Computed values

As measured, unstrained Si3N4 (P63/m) has a highest zone-centre phonon of 1047 cm⁻¹ (Raman).
Q: What does GGA-PBE give for β-Si3N4 (+1.5% uniaxial strain along [0001]) (remark: without LO-TO splitting)?
A: The highest phonon wavenumber at q = 0 (without LO–TO splitting) is 1014 cm-1.

Q: What does WC give for monoclinic TiPt3Si4 [Pm] (-2.25% biaxial strain in the (001) plane) (remark: doubtful: the average over energy may be far from the value at the Fermi level itself, and can even change the other way)?
A: The average DOS within approximately ±0.2 eV of the Fermi level is 0.562 states/eV per atom.

Task: estimate the GGA-PBEsol result for monoclinic TaNbO5 [Pm] (-1.2% biaxial strain in the (001) plane).
Answer: lowest ω_opt(Γ) (< 0 if imaginary) -36.35 cm-1

Q: What does GGA-PBE give for a sheet of Sb2S3 (on the lattice of Sb2Se3)?
A: The reciprocal of the direction-averaged inverse hole effective mass is 3.700 m_0.

Task: estimate the r²SCAN result for orthorhombic TiRh2CuAl8 [Cmmm] (remark: doubtful: it includes the strain energy of another functional's geometry).
Answer: formation enthalpy -0.4 eV atom⁻¹

Q: What does r²SCAN give for trigonal ordered W0.5Mo0.5N [P-3m1]?
A: The average DOS within approximately ±0.2 eV of the Fermi level is 0.435 states/eV per atom and the ⟨vF⟩ is 7.474 10⁵ m/s.

Q: What does r²SCAN give for orthorhombic AlSb [Pmmn]?
A: The average DOS within approximately ±0.2 eV of the Fermi level is 0.514 states/eV per atom and the ⟨vF⟩ is 7.188 10⁵ m/s.

Q: What does PET-OMat-S (machine-learned potential) give for PbHgTe2 [R-3m]?
A: The mean atomic volume is 32 A^3/atom.

Experimentally, unstrained Ag5Pb2O6 (P-31m) has a band gap of 0 eV (a metal, no gap).
Q: What does GGA-PBE give for Ag5Pb2O6 [P-31m] (-1.2% uniaxial strain along [0001])?
A: The calculated E_gap is 0.0 eV.

Task: estimate the r²SCAN result for tetragonal Ga2Ni2Sn [P4/mbm] (remark: doubtful: it includes the strain energy of another functional's geometry).
Answer: formation enthalpy -0.1 eV atom⁻¹

Q: What does GGA-PBEsol give for tetragonal ordered W0.5Mo0.5Co3 [P4/mmm]?
A: The formation enthalpy is -0.1 eV atom⁻¹.

Task: estimate the DFT-LDA result for monoclinic V2W3C2N3 [Pm] (+3% biaxial strain in the (001) plane) (remark: doubtful).
Answer: elastic strain energy 46.52 meV per atom